DFT results

At the DFT-PBEsol level, the Sc-In compound Sc2In3 in #83 shows a density of states N(E) averaged over approximately E_F ± 0.2 eV of 0.717 states/eV per atom. According to DFT-HSE06, the (100) surface of Ir8Rh2Co in C2/m (13.2 Å film) (remark: doubtful: it includes the strain energy of another functional's geometry) has a γ_surf of 3.1 J/m^2. According to DFT-HSE06, a neutral missing Nb atom (site 1 of 5) in Nb-Pt-Sn compound Nb12PtSn3 in #47 (32-site supercell) has a density of states N(E) averaged over approximately E_F ± 0.4 eV of 0.720 states/eV per atom. According to DFT-HSE06, hexagonal tantalum disilicide(11-20) surface (thickness t = 10.3 Å) has a density of states N(E) averaged over approximately E_F ± 0.2 eV of 0.318 states/eV per atom. At the DFT-r2SCAN level, the (001) surface of niobium aluminum carbide Nb3Al2C in #213 (thickness t = 3.5 Å) shows an average nearest-neighbor distance of 2.278 angstrom, a film thickness t from the outermost nuclear positions of 2.592 angstrom and a minimum nearest-neighbour distance of 2.044 angstrom. When MgO2 (Pa-3) is measured, the optical gap is 4.41 eV (nanostructure, UV-Vis absorption). At the GAM level, P substituting for Mg in MgO2 in Pa-3 (1 in 8) shows a computed widest band gap in the vicinity of the Fermi level of 0.592 eV and a computed HOMO-LUMO gap of 0.000 eV. At the DFT-HSE06 level, a Sr-for-Ca substitution in Ca-Cu-In compound CaCu4In in #216 (1/4 substitution) shows a ΔE_sub of 0.5 eV. According to DFT-HSE06, the (101) surface of vanadium molybdenum boride VMo2B2 in #127 (thickness t = 9.6 Å) has a density of states N(E) averaged over approximately E_F ± 0.2 eV of 0.380 states/eV per atom. At the WC level, a neutral Y vacancy in CaLa9Y2 in P4/mmm (24-atom cell) shows a density of states N(E) averaged over approximately E_F ± 0.4 eV of 1.595 states/eV per atom. According to HSE12s+SOC, TaTi3Si4 in Cmc21 has a computed band gap of 0.0 eV. According to MACE-MPA-0 (machine-learned potential), AgAsO3 in C2/m (remark: without LO-TO splitting) has a highest Γ-point phonon frequency of 667 cm-1. According to r2SCAN+D3(BJ)-ATM, a Zn-for-Li substitution in LiNb3O8 (lithium triniobate) in #11 (1/4 substitution) has a ΔE_sub of 2.5 eV. According to DFT-PBEsol, NbFeP in Pnma has an enthalpy of formation of -1.0 eV atom⁻¹. At the DFT-r2SCAN level, a neutral missing vanadium atom in V-Rh-Ga compound VRh2Ga in #139 (32-site supercell) shows a density of states N(E) averaged over approximately E_F ± 0.4 eV of 0.617 states/eV per atom, a net spin magnetisation per cell of 0.000 μ_B and a highest spin moment of any atom of 0.000 μ_B. According to optPBE-vdW, a S-for-O substitution in ruthenium copper oxide Ru4Cu3O12 in #204 (1/24 substitution) (remark: doubtful: it includes the strain energy of another functional's geometry) has a ΔE_sub of 2.6 eV. According to DFT (LDA), the (001) surface of hafnium copper silicide Hf2CuSi4 in #63 (thickness t = 3.6 Å) has a density of states N(E) averaged over approximately E_F ± 0.2 eV of 0.567 states/eV per atom. At the DFT-PBEsol level, ScCo6Ge4Si2(10-11) surface in #191 (thickness t = 3.7 Å) shows a workfunction of 4.7 eV. At the SCAN level, Sb substituting for Sn (site 3 of 6) in Sn6GeSi5 in Pm (1 in 12) (remark: doubtful: it includes the strain energy of another functional's geometry) shows a ΔE_sub of 0.5 eV. According to r2SCAN+rVV10, CdIn2O4 (cadmium indate) in #141 has a computed widest band gap in the vicinity of the Fermi level of 1.556 eV and a computed HOMO-LUMO gap of 1.556 eV. According to DFT-HSE06, BaPdP in P-6m2 (remark: doubtful) has a density of states N(E) averaged over approximately E_F ± 0.4 eV of 0.534 states/eV per atom. According to DFT-PBEsol, the (100) surface of Pt4Zn3Ga in I4/mmm (6.0 Å film) has a γ_surf of 1.8 J/m^2. According to DFT-HSE06, the (110) surface of Ta-Pd compound TaPd in #129 (thickness t = 4.6 Å) has a workfunction of 4.2 eV. At the HSE12s level, the (10-10) surface of La3Ir2PtSn3 in P-62m (19.4 Å film) shows a computed band gap of 0.0 eV. At the mBEEF level, Ba2PdSe in R-3m (remark: doubtful) shows a harmonic average of the effective mass of holes over crystal directions of 0.526 m₀.